{"compound": "TiGeO₄", "space_group": "Cmmm", "method": "PBEsol", "polycrystalline shear modulus in the Voigt-Reuss-Hill approximation [GPa]": 121.7, "E_VRH [GPa]": 309.6, "polycrystalline transverse sound velocity [km s⁻¹]": 4.864, "Debye temperature Θ_D from the average sound velocity [K]": 750.0}
{"compound": "FeAlGe", "space_group": "P4₂/mmc", "method": "SevenNet-0 (machine-learned potential)", "ΔE (vs. P4/nmm phase) [meV per atom]": 45.35}
{"compound": "CaPbY₄O₈", "space_group": "F-43m", "method": "PBEsol", "remark": "doubtful", "electron effective mass m* [m₀]": 0.66}
{"compound": "Cs₂PbZn₂S₄", "space_group": "C2/m", "method": "r²SCAN", "cell parameter a [Å]": 15.95, "cell length b [Å]": 4.097, "unit-cell parameter c [Å]": 8.166, "density ρ [g cm⁻³]": 4.843, "average nearest-neighbor distance [Å]": 2.660, "lattice parameter β (conventional cell) [°]": 109.9}
{"compound": "Sn", "space_group": "Pm-3m", "method": "PBEsol", "remark": "doubtful", "average band velocity magnitude at E_F [10⁵ m/s]": 13.37, "second-order elastic constant C11 [GPa]": 134.0, "second-order elastic constant C12 [GPa]": 14.15}
{"compound": "ordered Ge₀.₅Si₀.₅C", "space_group": "R3m", "method": "HSE06", "average DOS within approximately ±0.2 eV of the Fermi level [states/eV per atom]": 0.138}
{"compound": "Co3Si", "space_group": "Cmcm", "method": "PBEsol", "longitudinal sound speed in the polycrystalline material [km s⁻¹]": 7.174, "polycrystalline transverse sound velocity [km s⁻¹]": 3.972, "Debye temperature Θ_D from the average sound velocity [K]": 604.8}
{"compound": "Ce₂O₃", "space_group": "P-3m1", "system": "biaxially strained by -3% in the (11-20) plane", "method": "PBEsol", "net magnetization [Bohr magnetons per atom]": 0.40}
{"compound": "Hf₃S₅Se", "space_group": "Cm", "system": "shear strain of +2.25% between the [010] and [100] directions", "method": "HLE17", "calculated lowest direct band-gap energy E_dir [eV]": 1.444, "expt.": "unstrained Hf3S5Se (alloy, P-3m1): band gap 1.73 eV (300 K, optical absorption edge)"}
{"compound": "ordered Al₀.₅Ga₁.₅Se₂Te", "space_group": "Cm", "method": "r²SCAN", "density ρ [g cm⁻³]": 4.811, "average nearest-neighbor distance [Å]": 2.419, "cell parameter a [Å]": 13.09, "cell length b [Å]": 4.009, "unit-cell parameter c [Å]": 11.69, "lattice parameter β (conventional cell) [°]": 114.7}
{"compound": "ordered Mg₀.₄Hg₀.₆S", "space_group": "I-4m2", "method": "r²SCAN", "calculated lowest direct band-gap energy E_dir [eV]": 1.050}
{"compound": "C₂CuN₂Se₂", "space_group": "C2/m", "system": "pressure: 0.5 GPa", "method": "r²SCAN+D3(BJ)", "remark": "doubtful", "average DOS within approximately ±0.2 eV of the Fermi level [states/eV per atom]": 0.233, "largest local magnetic moment (spin contribution) [μ_B]": 0.231}
{"compound": "Ba2Li6In", "space_group": "P-3m1", "system": "+3% uniaxial strain along [0001], other dimensions held", "method": "r²SCAN+D3(BJ)-ATM", "calculated energy band gap [eV]": 0.00}
{"compound": "YbI₂", "space_group": "Pnnm", "method": "MACE-MPA-0 (machine-learned potential)", "compression modulus [GPa]": 18}
{"compound": "LiCrTe2", "space_group": "P-3m1", "system": "spins parallel", "method": "PBEsol", "largest local magnetic moment (spin contribution) [μ_B]": 3.017, "expt.": "LiCrTe2 (P-3m1): ordered moment 2.36 μB (for Cr, 4 K, neutron powder diffraction)"}
{"compound": "S", "space_group": "C2/m", "method": "mBEEF", "calculated energy band gap [eV]": 0.00, "expt.": "S (native sulfur, Fddd): band gap 2.6 eV (approximate)"}
{"compound": "CdPb₃Se₄", "space_group": "I-42m", "method": "MS-PBEl", "atomic volume [Å³/atom]": 37.7}
{"compound": "MoSn₂S₄Se₂", "space_group": "C2/m", "system": "biaxially strained by +1% in the (001) plane", "method": "rev-vdW-DF2", "average DOS within approximately ±0.2 eV of the Fermi level [states/eV per atom]": 0.480, "spin polarisation in the vicinity of the Fermi level [%]": 29.17, "largest local magnetic moment (spin contribution) [μ_B]": 0.611, "strain energy [meV per atom]": 1.650, "average of the two in-plane principal stresses (tension taken as positive) [GPa]": 1.157}
{"compound": "Ga2B3NP4", "space_group": "R3m", "method": "HSE06", "remark": "doubtful: it includes the strain energy of another functional's geometry", "E_f [eV per atom]": 0.05}
{"compound": "Sc₃Ag₂In", "space_group": "P4/mmm", "method": "LDA", "atomic volume [Å³/atom]": 19.4}
{"compound": "Si₇C₅Ge₂", "space_group": "R3m", "system": "pressure: 4 GPa", "method": "r²SCAN", "average DOS within approximately ±0.4 eV of the Fermi level [states/eV per atom]": 0.160}
{"compound": "Fe₂Te", "space_group": "Cmcm", "method": "rVV10", "net magnetization [Bohr magnetons per atom]": 0.02}
{"compound": "SiSe", "space_group": "Cmc2₁", "method": "vdW-DF", "E_f [eV per atom]": -0.30}
{"compound": "Pd2AuMg", "space_group": "P42/mmc", "system": "+1.5% uniaxial strain along [110]", "method": "PET-MAD-S 1.6 (machine-learned potential)", "atomic volume [Å³/atom]": 16.1}
{"compound": "MnIrZn₄", "space_group": "Immm", "method": "MACE-MPA-0 (machine-learned potential)", "remark": "not the ground state", "lowest optical phonon frequency at Γ (imaginary shown as negative) [1/cm]": 61.71}
{"compound": "Fe₂PtNi₃", "space_group": "P4/mmm", "method": "PBEsol", "net magnetization [Bohr magnetons per atom]": 1.22}
{"compound": "Rb₂SnBrI₃", "space_group": "I4mm", "method": "PET-OMat-S (machine-learned potential)", "remark": "without LO-TO splitting", "maximum zone-center phonon frequency (no LO-TO splitting) [1/cm]": 119}
{"compound": "SnGe₃Si₁₀", "space_group": "R3m", "method": "PET-MAD-S 1.6 (machine-learned potential)", "lowest optical phonon frequency at Γ (imaginary shown as negative) [1/cm]": 39.82}
{"compound": "ordered In₀.₅Al₀.₅P₀.₅As₀.₅", "space_group": "Pmm2", "system": "-1.5% [001] uniaxial strain", "method": "PBEsol", "remark": "without LO-TO splitting", "maximum zone-center phonon frequency (no LO-TO splitting) [1/cm]": 402}
{"compound": "Ta₃TiMn₈Al₄", "space_group": "Pm-3m", "method": "PET-OMat-S (machine-learned potential)", "E_f [eV per atom]": -0.35}
{"compound": "LiLuS₂", "space_group": "R-3m", "system": "biaxially strained by -4.5% in the (0001) plane", "method": "PBEsol", "calculated energy band gap [eV]": 1.25}
{"compound": "Bi", "space_group": "Pnma", "method": "r²SCAN", "remark": "doubtful", "atomic volume [Å³/atom]": 34.5, "expt.": "Bi (R-3m): volume 35.38 Å³/atom (diffraction)"}